Q: What does optB86b-vdW give for monoclinic Sc₃SiSe (P2₁/m, no. 11) (remark: doubtful: it includes the strain energy of another functional's geometry)?
A: The formation energy is -1.0 eV/atom.

Task: estimate the PBEsol result for the (001) facet of orthorhombic AgCuF₃ (Pnma, no. 62) (8.3 Å film).
Answer: largest spin moment on one atom 0.675 μB

Task: estimate the r2SCAN result for tetragonal PbSe₂ (I4/mcm, no. 140).
Answer: lattice constant a 6.479 Å and lattice constant c 7.798 Å
In experiments on PbSe2 (I4/mcm), a = 6.427, c = 7.703 Å (powder X-ray diffraction).

Q: What does r2SCAN give for the (111) facet of cubic RhSn₂ (Fm3̄m, no. 225) (10.9 Å film)?
A: The work function is 4.5 eV.

Task: estimate the LDA result for a film with its surfaces parallel to the (110) planes of ScPt₂In (about 7 Å thick, with Sn for the outermost In) (remark: doubtful).
Answer: work function 4.3 eV

Task: estimate the PBEsol result for a neutral Pd monovacancy (V_Pd) (site 1 of 5) in tetragonal PtPd₁₂Sn₃ (P4/mmm, no. 123) (32-atom cell).
Answer: theoretical gap between filled and empty levels 0.000 eV

Q: What does r2SCAN give for CrRh (P4/mmm)?
A: The density of states within about 0.4 eV of the Fermi level is 0.971 states/eV per atom.

Task: estimate the r2SCAN result for cubic Ta₄SiSe₈ (F4̄3m, no. 216).
Answer: density of states within about 0.4 eV of the Fermi level 0.576 states/eV per atom

Q: What does PBEsol give for orthorhombic WMoGeSi₃ (Cmcm, no. 63) (remark: without LO-TO splitting)?
A: The highest zone-center phonon frequency is 414 cm-1.

Q: What does r2SCAN give for orthorhombic Sc₄CSe₂S (Cmmm, no. 65)?
A: The density is 4.412 g/cm³, the mean distance to the nearest neighbour is 2.478 Å, the lattice constant a is 7.464 Å, the lattice constant b is 10.57 Å, the lattice constant c is 3.645 Å and the mean distance from Se to its 6 nearest neighbours is 2.638 Å.

Q: What does PBEsol give for a neutral O interstitial (Oᵢ) in orthorhombic Cr₂TiO₄ (Fddd, no. 70) (28-atom cell, from the pure elements)?
A: The formation energy is -2.8 eV.

Q: What does PBEsol give for a neutral Cu monovacancy (V_Cu) in tetragonal CuO (P4₂/mmc, no. 131) (under +1.5% of biaxial strain in the (001) plane, 32-atom cell)?
A: The mean outward shift of the defect site's first shell of neighbours is 0.215 Å and the largest shift of a host atom is 0.224 Å.

Task: estimate the PET-OMat-S (machine-learned potential) result for the (10-10) surface of Ni3Cu2Ga (P-3m1) (10.3 Å film).
Answer: surface energy 1.9 J/m2

Task: estimate the MS-B86bl result for In at the Cu position (In_Cu) in L12 AuCu₃ (Pm3̄m, no. 221) (1 in 24).
Answer: density of states within about 0.4 eV of the Fermi level 0.306 states/eV per atom

Q: What does PBEsol give for the (10-11) surface of Mn2Fe2Co (R-3m) (6.3 Å film) (remark: doubtful)?
A: The work function is 4.5 eV.

Task: estimate the PBEsol result for the (101) facet of tetragonal Sc₅Si₃ (I4/mcm, no. 140) (11.9 Å film).
Answer: surface energy 1.5 J/m2

Q: What does SevenNet-0 (machine-learned potential) give for tetragonal V₁₂ZnHg₃N₂ (I4mm, no. 107)?
A: The volume is 14 Å³/atom.

Task: estimate the r2SCAN result for the (101) surface of VPt3Zn2 (P4/mmm) (10.7 Å film).
Answer: mean distance to the nearest neighbour 2.575 Å, distance between the film's outermost nuclei 10.34 Å and shortest distance between two atoms 2.505 Å

Task: estimate the HSE12+SOC result for YBiV2O8 (I-4m2).
Answer: theoretical smallest direct gap 4.522 eV
Measurements on Bi0.5Y0.5VO4 (alloy, I41/amd) find a band gap of 2.7 eV (diffuse reflectance onset).

Q: What does HSE06 give for Ti at the Cu position (Ti_Cu) in 3R β-CuCNS (1 in 16)?
A: The theoretical gap between filled and empty levels is 1.471 eV, the net spin moment of the cell is 3 μB and the largest spin moment on one atom is 1.546 μB.

Task: estimate the HSE06+D3(BJ) result for As substituting for Te (6-fold site) in Te4O9 (R-3) (1 in 8) (remark: doubtful).
Answer: net spin moment of the cell 0.250 μB and largest spin moment on one atom 0.018 μB

Task: estimate the PBEsol+DMFT result for Mo at the Fe position (Mo_Fe) in orthorhombic FeB (Cmcm, no. 63) (1 in 12).
Answer: largest lasting moment of a d shell in the paramagnet 1.139 μB and largest instantaneous moment of a d shell 1.994 μB

Q: What does r2SCAN give for the (100) facet of orthorhombic YMoO₃ (Pnma, no. 62) (5.9 Å film) (remark: not the ground state; doubtful: the cell's symmetry or starting geometry may have kept it from a lower structure)?
A: The largest spin moment on one atom is 0.529 μB.

Q: What does evGW0@r²SCAN give for Mg2SnGe2O8 (C2/m)?
A: The theoretical band gap is 5.6 eV.

Q: What does PBEsol give for Sr2Ca3Bi2O2 (P-4m2)?
A: The hole mass (harmonic mean over directions) is 0.177 m_e, the shear modulus (Hill average) is 28.45 GPa, the Young's modulus (Hill average) is 71.86 GPa, the highest zone-centre vibration of the computed cell is 419.4 cm⁻¹, the energy of mixing from Sr5Bi2O2 and Ca5Bi2O2 in the P4/mmm structure is 10.68 meV/atom and the Poisson's ratio (Hill average) is 0.263.

Q: What does r²SCAN+rVV10 give for Se substituting for P (site 2 of 4) in In6GaP7 (P1) (1 in 14) (remark: doubtful)?
A: The substitution energy is 0.4 eV.

Q: What does HSE06 give for As at the P position (As_P) (site 1 of 2) in rhombohedral Cu₃P₂O₈ (R3, no. 146) (1 in 4) (remark: not the ground state)?
A: The theoretical gap between filled and empty levels is 3.353 eV, the net spin moment of the cell is 6 μB and the largest spin moment on one atom is 0.779 μB.

Task: estimate the r2SCAN result for hexagonal YbAgGe (P6̄2m, no. 189).
Answer: elastic constant C44 53.12 GPa, Poisson's ratio (Hill average) 0.293, longitudinal speed of sound in a polycrystal 3.618 km/s, transverse speed of sound in a polycrystal 1.958 km/s and elastic Debye temperature 237.3 K
Measurements on it find a C44 of 34.4 GPa (ZrNiAl type, single crystal, 4.2 K, ultrasonic phase comparison).

Task: estimate the HSE03 result for a sheet of PdSeO3.
Answer: theoretical widest gap near the Fermi level 1.987 eV and theoretical gap between filled and empty levels 1.987 eV

Task: estimate the PBEsol result for a film with its surfaces parallel to the (010) planes of CaMg₂Cu₂ (about 9 Å thick (on the ordered crystal's own axes), with Cd for the outermost Mg) (remark: doubtful).
Answer: density of states within about 0.2 eV of the Fermi level 0.519 states/eV per atom

Q: What does LDA (VWN) give for Ga at the Al position (Ga_Al) (14-fold site) in tetragonal PtNi₂Al₃ (P4/mmm, no. 123) (1 in 12)?
A: The density of states within about 0.4 eV of the Fermi level is 0.402 states/eV per atom.

Q: What does HSE06 give for a neutral P-on-Ni antisite (next to 2 Ge and 2 P) in La2Ni4GeP3 (P4mm) (30-atom cell)?
A: The density of states within about 0.4 eV of the Fermi level is 0.281 states/eV per atom.